formula  space group  system  theory  result  expt.
Tl2SeCl4Br2  I4/mmm  +3% biaxial strain in the (001) plane  r²SCAN  average volume per atom 29.3 Å³/atom  -
CaWMnP2  I-4m2  +2% uniaxial strain along [100]  PBEsol  c lattice constant 10.45 Å; density 6.986 g/cm3; average distance from each atom to its closest neighbor 2.503 Å; shortest W–X distance (X in the first shell) 2.366 Å; maximum first-shell W–neighbour separation r_max 2.379 Å; avg. transverse strain ε_T -0.791 %  -
F6MnTc  Fm-3m  FM ordering  PBEsol  average volume per atom 16.0 Å³/atom  -
rutile-type PdF2  P42/mnm  started as rutile  SCAN+rVV10  formation energy -1.27 eV/atom  formation enthalpy = -495 kJ/mol (at 298 K, by solution calorimetry)
UV2  Fd-3m  +3% uniaxial strain parallel to [001]  HISS  average volume per atom 15.8 Å³/atom  -
GeTaTi  I4/mmm  -  SevenNet-0 (machine-learned potential)  lowest ω_opt(Γ) (< 0 if imaginary) 113.3 1/cm  -
AgAl2CuO4  P-6m2  -  PBEsol  average volume per atom 10.4 Å³/atom  -
Sr2TaZrO6  R-3  on the lattice of Ca2TaZrO6  HSE06  calculated band-gap energy 0.00 eV  -
In6S7  P2_1/m  -  PBE0  calculated direct band gap 1.444 eV  band gap = 0.75 eV (intrinsic dark conductivity)
Cd3S2Te2Zn  R3m  biaxially strained by -1% in the (0001) plane  Stillinger-Weber (force field)  E_strain 1.811 meV/atom; direction-averaged in-plane stress σ_ip (positive for tension) -1.061 GPa  -
Cd3Mg3S2Se4  P3m1  uniaxial ε_[11-20] = -3%, ε_⊥ = 0  PBEsol  calculated band-gap energy 1.16 eV  -
AlCo2Cu2Ir  Imm2  -  HSEsol  calculated band-gap energy 0.00 eV  -